Within DFT-r2SCAN, PdNiGe2 (#31) (under biaxial strain of +0.75% in the (001) plane) is found to have a density of states within about 0.2 eV of the Fermi level of 0.298 states/eV per atom, an energy relative to the unstrained cell of 0.952 meV/atom and a mean in-plane stress, positive in tension of 1.447 GPa. GaAl5As6 (#25) was studied in SevenNet-0 (machine-learned potential), where its formation energy equals -0.48 eV/atom. ordered Ta0.25Nb0.75N (#25) was studied in DFT-PBE, where its computed band gap equals 0.42 eV. Within DFT-PBE, calcite-type ZnCO3 is found to have a static dielectric constant of 10.8. As measured, it has a static permittivity of 9.58 (powder, coaxial line at 900 MHz). Within PET-OMat-S+D3(BJ) (machine-learned potential), HfZrO4 (P-4m2) (+1.6% uniaxial strain along [110]) is found to have an energy relative to the unstrained cell of 3.724 meV/atom and a uniaxial stress, positive in tension of 6.688 GPa. Within PET-OMat-S (machine-learned potential), Li2PbHfSe4 (#25) (under 2 GPa pressure) is found to have a volume of 22.9 Å³/atom. Within GFN1-xTB (tight binding), wurtzite AlP (P63mc) is found to have a shear modulus (Hill average) of 37.04 GPa, a Young's modulus (Hill average) of 94.19 GPa, an elastic constant C11 of 122.7 GPa, an elastic constant C12 of 48.26 GPa, an elastic constant C13 of 33.95 GPa and an elastic constant C33 of 140.7 GPa. Within DFT-PBEsol, AuAlSn2O6 (#25) (under 5 GPa pressure) is found to have a lattice constant a of 3.394 Å, a lattice constant b of 9.176 Å, a lattice constant c of 3.936 Å, a density of 7.551 g/cm³, a mean distance to the nearest neighbour of 1.965 Å and a mean distance from the Sn site to its 5 nearest neighbours of 2.010 Å. Within GFN1-xTB (tight binding), face-centered cubic Cu (uniaxial strain ε = +0.8% along [111]) is found to have an energy relative to the unstrained cell of 0.058 meV/atom and a uniaxial stress, positive in tension of 0.306 GPa. YSc2In3N6 (P3m1) was studied in DFT-PBEsol, where its mean electron effective mass equals 0.50 m_e. Within DFT-PBEsol, a freestanding sheet of ordered W0.5Mo0.5S2 (lattice fixed to that of WMoSe4) is found to have a lowest optical phonon at the zone centre (negative if imaginary) of 133.0 cm⁻¹. Cu6GaGe (#25) was studied in PBEsol+D3(BJ), where its density of states within about 0.2 eV of the Fermi level equals 0.278 states/eV per atom. Within WC, WC-type NbN (#187) (uniaxial strain ε = -0.5% along [0001]) is found to have a computed band gap of 0.00 eV. As measured, unstrained NbN (δ, cubic, Fm-3m) has a band gap of 0 eV (a metal, no gap). Within DFT-PBEsol, ZrMoPt4Si6 (#6) (uniaxial strain ε = -1.5% along [001]) is found to have a longest distance from Si to its first shell of neighbours of 2.899 Å and a mean transverse strain of 0.466 %. ordered AlSe0.5S0.5 (#187) (lattice fixed to that of Ga2SeS) was studied in GW (G₀W₀@PBE), where its computed band gap equals 1.94 eV. AgBaGaF6 (P312) was studied in DFT-PBE, where its density equals 4.450 g/cm³, its mean distance to the nearest neighbour equals 2.075 Å, its lattice constant a equals 5.880 Å, its lattice constant c equals 5.345 Å and its mean distance from the Ag site to its 6 nearest neighbours equals 2.459 Å. Within DFT-r2SCAN, Na2O (#224) is found to have a mean electron effective mass of 0.31 m_e. Within DFT-PBEsol, Hf2Zr2TiN5 (#166) is found to have a formation energy of -1.95 eV/atom. Within DFT-PBEsol, NbMnB (#69) is found to have a volume of 11.1 Å³/atom. Within PET-OMAD-S (machine-learned potential), InGa2Al3N6 (#8) (uniaxial strain ε = -0.5% along [001]) is found to have an energy relative to the unstrained cell of 0.277 meV/atom and a uniaxial stress, positive in tension of -1.505 GPa. Within DFT-r2SCAN, ordered Ge0.75Si0.25 (#160) is found to have a formation energy of 0.01 eV/atom. Within MS2, W5Mo2N7 (#187) (uniaxial strain ε = +2% along [0001]) is found to have a computed band gap of 0.00 eV. Within DFT-PBEsol, CoPt2Ni (I-4m2) is found to have a Drude plasma energy (along c) of 4.926 eV, a resistivity times mean free path, ρλ (mean over directions) of 7.096 10⁻¹⁶ Ω m², a resistivity times mean free path, ρλ (in the basal plane) of 6.645 10⁻¹⁶ Ω m² and a resistivity times mean free path, ρλ (along c) of 8.212 10⁻¹⁶ Ω m². Within GFN1-xTB (tight binding), ordered Si0.5Ge0.5 (#40) (uniaxial strain ε = -2% along [010]) is found to have an energy relative to the unstrained cell of 2.208 meV/atom and a uniaxial stress, positive in tension of -1.495 GPa. MgCdSSe (#156) (under uniaxial strain of +3.6% in the [11-20] direction, other dimensions fixed) was studied in DFT-PBEsol, where its mean electron effective mass equals 0.15 m_e. Within DFT-HSE06, a freestanding sheet of HfZrSnS6 (+2.4% in-plane biaxial strain) is found to have an electron affinity of 5.85 eV. Ti3Nb5C4 (#156) was studied in PET-OMat-S (machine-learned potential) (remark: without LO-TO splitting), where its highest zone-center phonon frequency equals 646 cm-1. Within DFT-PBEsol, Sr2TiRuO6 (#123) (under uniaxial strain of +3% in the [100] direction, other dimensions fixed) is found to have a density of states within about 0.2 eV of the Fermi level of 0.371 states/eV per atom. Ga5YN6 (#156) was studied in DFT-r2SCAN, where its mean electron effective mass equals 0.18 m_e. AgSbSSe (#160) was studied in DFT (LDA), where its lowest optical phonon at the zone centre (negative if imaginary) equals 31.34 cm⁻¹. InBPAs (Pmm2) was studied in PET-OMAD-S (machine-learned potential) (remark: without LO-TO splitting), where its highest zone-center phonon frequency equals 632 cm-1. Within PET-MAD-S 1.6+D3(BJ) (machine-learned potential), ordered In0.25Ga0.75Se (#156) is found to have a volume of 25.5 Å³/atom.